In experiments on unstrained Si3N4 (P63/m), the electronic permittivity is 4. In experiments on unstrained Si3N4 (amorphous, noncrystalline), the refractive index is 1.998 (at 1240 nm). According to GGA-PBE, willemite-II Si$_{3}$N$_{4}$ (applied [001]–[110] shear of +3.38%) has a lowest zone-center optical phonon frequency (negative if imaginary) of 274.6 cm-1, an average high-frequency dielectric constant of 4.703 and an orientationally averaged refractive index in the long-wavelength limit of 2.168.
At the rev-vdW-DF2 level, Ge$_{2}$Al$_{2}$S$_{5}$ (P$\bar{3}$m1) (remark: doubtful) shows a density of states N(E) averaged over approximately E$_{F}$ ± 0.2 eV of 0.033 states/eV per atom.
At the PW91 level, BaLi$_{2}$SnSe$_{4}$ (I$\bar{4}$2m) shows an orientationally averaged effective hole mass (harmonic average) of 0.760 m_0.
According to GFN1-xTB (tight binding), Si$_{4}$Ge$_{3}$Sn (Pm) has a volume per atom of 23.9 A^3/atom.
At the SCAN level, a 2D sheet of MoSe$_{2}$ shows a lowest zone-center optical phonon frequency (negative if imaginary) of 173.9 cm-1.
According to GGA-PBEsol, ZrS (P63/mmc) (on the lattice of TiS) has a density of states N(E) averaged over approximately E$_{F}$ ± 0.2 eV of 0.394 states/eV per atom and an average Fermi velocity of 4.587 10⁵ m/s.
According to HSE, Hg3Se2Te (P-3m1) has a calculated E$_{gap}$ of 0.00 eV.
According to r2SCAN+rVV10, W$_{3}$MoSSe$_{7}$ (P3m1) has a conduction-band effective mass of 0.51 m_0.
According to GGA-PBEsol, KNaFeF$_{4}$ (I4mm) (under an applied pressure of 9 GPa) has a volume per atom of 12.9 A^3/atom.
At the MACE-MPA-0 (machine-learned potential) level, LuScTa$_{2}$O$_{8}$ (P2) (-0.8% equibiaxial strain in (001)) shows a volume per atom of 12.2 A^3/atom.
At the optB88-vdW level, anti-NiAs-type NbN shows a lowest zone-center optical phonon frequency (negative if imaginary) of 170.8 cm-1.
At the MACE-MPA-0 (machine-learned potential) level, Ni4TiZrSi4 (Cmmm) shows a volume per atom of 13.4 A^3/atom.
At the PET-OMAD-S (machine-learned potential) level, La$_{3}$Si$_{2}$N$_{3}$O$_{4}$ (I$\bar{4}$m2) shows an elastic stiffness coefficient c$_{44}$ of 88.20 GPa and a Poisson's ratio from the Hill-averaged bulk and shear moduli of 0.320.
According to PET-OMat-S+D3(BJ) (machine-learned potential), CdCl$_{2}$ (R$\bar{3}$m) (uniaxial [1$\bar{1}$00] strain of -0.75%) (remark: without LO-TO splitting) has a highest Γ-point phonon frequency of 221 cm-1.
When Ag2Se (P212121) is measured, the volume is 19.80 Å³/atom (diffraction). At the PET-MAD-S 1.6 (machine-learned potential) level, beta-Ag$_{2}$Se shows a volume per atom of 20.1 A^3/atom.
According to BLYP, Hf$_{3}$ZrO$_{8}$ (Amm2) (uniaxial [001] strain of +3%) has a volume per atom of 12.2 A^3/atom.
According to GGA-PBEsol, Sc$_{2}$AlGaN$_{4}$ (P3m1) (uniaxial [1$\bar{1}$00] strain of -3.6%) has a cell length a of 3.262 angstrom, a length of lattice vector c of 31.53 angstrom, a density of 4.065 g/cm³, a nearest-neighbor distance averaged over all atoms of 1.950 angstrom, a smallest first-neighbour distance of gallium of 1.948 angstrom and a largest Ga–ligand distance in the first coordination shell of 1.999 angstrom.
According to GGA-PBEsol, InBN2 (P-4m2) has a lowest zone-center optical phonon frequency (negative if imaginary) of 244.5 cm-1.
According to GGA-PBE, Ir2Pd (I4/mmm) (-2% uniaxial strain along [001]) has a ⟨ε$_{⊥}$⟩ of 0.655 %.
At the GFN1-xTB (tight binding) level, CoNi$_{3}$Si$_{4}$ (Pm) (uniaxial [010] strain of +3%) (remark: doubtful: it relaxed to a cell whose proportions differ from the given one's by over 8%) shows a volume per atom of 13.4 A^3/atom.
At the PBEsol+U level, TiVO$_{4}$ (Cm) (+1.2% equibiaxial strain in (010)) shows a net magnetization of 0.17 μ_B/atom.
At the r²SCAN level, Cs$_{2}$VW$_{5}$O$_{18}$ (Cmmm) shows a maximum spin magnetic moment on a single atom of 0.750 Bohr magnetons.
According to DFT-LDA, MnCdO$_{2}$ (P4/mmm) (in the MgCdO$_{2}$ lattice) has a net magnetization of 1.23 μ_B/atom.
In experiments on CuGaTe2 (chalcopyrite, I-42d), the density is 5.99 g/cm³. At the GGA-PBEsol level, CuGaTe$_{2}$ (P4/mmm) shows a density of 7.367 g/cm³, a nearest-neighbor distance averaged over all atoms of 2.769 angstrom, a cell length a of 3.976 angstrom, a length of lattice vector c of 5.538 angstrom and a min. NN distance for Cu of 2.769 angstrom.